Calculated properties

Compound & Space group & System & Method & Volume [Å3/atom] & experiment \\
\hline
KInSe2 & I-42d & - & r2SCAN+rVV10 & 31.5 & KInSe2 (C2/c): volume = 31.17 Å³/atom (diffraction) \\
Sc$_2$AsSe & P6$_3$/mmc & - & r2SCAN+rVV10 & 20.4 & - \\
Fe$_2$CoAl & Immm & - & r2SCAN & 11.8 & - \\
BaV2O6 & C222 & - & r2SCAN & 15.8 & - \\
SrCuP & P6$_3$/mmc & - & r2SCAN & 20.7 & - \\
CaCu$_3$Ge$_4$O$_{12}$ & Im$\bar{3}$ & - & r2SCAN+U & 9.4 & - \\
Sr2PtH6 & Cmce & - & r2SCAN & 12.1 & - \\
La$_2$O$_2$Te (lanthanum oxytelluride) & I4/mmm & - & HSE06 & 22.3 & volume = 22.13 Å³/atom (diffraction) \\
ThFeAl4 & Cmcm & - & r2SCAN & 18.2 & - \\
In$_2$GeS & I$\bar{4}$2d & - & r2SCAN+rVV10 & 27.4 & - \\
umangite (Cu$_3$Se$_2$) & - & - & r2SCAN & 17.3 & volume = 17.56 Å³/atom (diffraction) \\
LiCdCl3 & P21/m & - & r2SCAN & 23.9 & - \\
LiCu$_2$P$_2$ & I4/mmm & - & r2SCAN & 14.1 & volume = 14.43 Å³/atom (diffraction) \\
CaAgBi & P6$_3$mc & - & r2SCAN & 26.6 & - \\
KNaSe3 & Cmc21 & - & r2SCAN & 29.4 & - \\
MnTa$_4$S$_8$ & P6$_3$/mmc & - & r2SCAN & 18.7 & - \\
Hf$_2$MoO$_6$ & Pbcn & - & HSE06 & 12.0 & - \\
Ti$_2$VO$_4$ & Fdd2 & - & HSE06 & 10.8 & - \\
Zr$_8$Ru$_3$Zn & P422 & - & r2SCAN & 20.2 & - \\
raspite-type PWO & - & - & r2SCAN+U & 15.2 & volume = 14.89 Å³/atom (diffraction) \\
V3WMo & C2/m & - & r2SCAN & 14.2 & - \\
NbAsTe & Immm & - & r2SCAN+rVV10 & 21.1 & - \\
Li$_5$Ni$_3$N$_3$ & P$\bar{6}$2m & - & r2SCAN & 11.4 & - \\
GePN$_3$ & P2$_1$ & - & r2SCAN & 11.9 & - \\
PbLa$_2$Br$_2$ & R$\bar{3}$m & NM calculation & r2SCAN+rVV10 & 39.2 & - \\
TaCu$_3$ & P4/mmm & - & r2SCAN & 13.1 & - \\
TiTa$_5$C$_6$ & C2/m & - & r2SCAN & 11.0 & - \\
Ti$_5$Ga$_3$ & I4/mcm & - & r2SCAN & 16.5 & Ti5Ga3 (P63/mcm): volume = 16.55 Å³/atom (diffraction) \\
MnRuGa$_2$ & P4/mmm & - & r2SCAN & 13.7 & - \\
MnFeAl2 & P4/mmm & - & r2SCAN & 13.4 & - \\
Ga$_2$SnGeSe$_6$ & Fdd2 & - & r2SCAN+rVV10 & 27.1 & - \\
Hg$_3$Se$_2$S & Cc & - & r2SCAN+rVV10 & 27.8 & - \\